First-principles data

trigonal BaSr<sub>2</sub>Sb<sub>2</sub> (P-3m1, no. 164)
functional: HSE
remark: doubtful: two programs disagree under PBEsol
a-axis length: 5.444 Å
length of lattice vector c: 8.338 Å
mean NN distance: 3.369 Å

Au4SnSb (P4mm)
functional: HSE
remark: doubtful: it relaxed to a cell whose proportions differ from the given one's by over 8%
formation energy: -0.02 eV atom⁻¹

BiBr2Ca4P (P2/m)
functional: HSE
calculated min. direct gap: 1.311 eV

rhombohedral InCrO<sub>2</sub> (R-3m, no. 166), (11-20) in-plane biaxial strain of +0.5%
functional: HSE
total magnetic moment per atom: 0.75 μB per atom

rhombohedral Na<sub>2</sub>MoBr<sub>6</sub> (R-3, no. 148), -3% strain applied along the [11-20] axis
functional: HSE
remark: doubtful
calculated band gap: 1.11 eV

tetragonal WNi<sub>3</sub>Mg<sub>2</sub> (P4/mmm, no. 123)
functional: MS-B86bl
average volume per atom: 13.5 Å³/atom

tetragonal Mg<sub>2</sub>GeSiAs<sub>4</sub> (I-4, no. 82)
functional: r²SCAN
lowest optical phonon frequency at Γ (imaginary shown as negative): 81.30 1/cm
direction-averaged optical dielectric constant: 9.356
long-wavelength index of refraction (isotropic average): 3.059

Ga3As2Sb (P31m)
functional: r²SCAN
average volume per atom: 24.7 Å³/atom

monoclinic Au<sub>4</sub>SnPbSb<sub>4</sub> (C2/m, no. 12)
functional: AM05
calculated band gap: 0.00 eV

hexagonal Lu<sub>4</sub>C<sub>2</sub>SSe (P-6m2, no. 187), at the lattice parameters of Sc<sub>4</sub>C<sub>2</sub>SSe
functional: HSE
calculated band gap: 0.00 eV

ZnSe, [111] axis strained by +3%, remaining dimensions unchanged
functional: r²SCAN
elastic strain energy: 7.194 meV/atom
longitudinal stress in uniaxial tension (+) or compression (−): 3.487 GPa

NbZn6Sn (P4/mmm)
functional: r²SCAN+SOC
average volume per atom: 16.2 Å³/atom

cubic TiPd<sub>7</sub> (Fm-3m, no. 225), (001) in-plane biaxial strain of -1.5%
functional: r²SCAN+SOC
mean density of states in a window of roughly ±0.2 eV centred on E<sub>F</sub>: 0.965 states/eV per atom
elastic strain energy: 3.447 meV/atom
direction-averaged in-plane stress σ<sub>ip</sub> (positive for tension): -2.781 GPa

tetragonal InAlS<sub>2</sub> (I4/mcm, no. 140)
functional: SG4
mean density of states in a window of roughly ±0.2 eV centred on E<sub>F</sub>: 0.048 states/eV per atom

orthorhombic W<sub>2</sub>Al<sub>2</sub>S<sub>5</sub>O<sub>3</sub> (Imm2, no. 44)
functional: HSE
formation energy: -1.21 eV atom⁻¹

orthorhombic Ti<sub>3</sub>Ga (Pmmn, no. 59)
functional: r²SCAN
average volume per atom: 16.2 Å³/atom
lab value: Ti3Ga (P63/mmc): volume 16.54 Å³/atom (diffraction)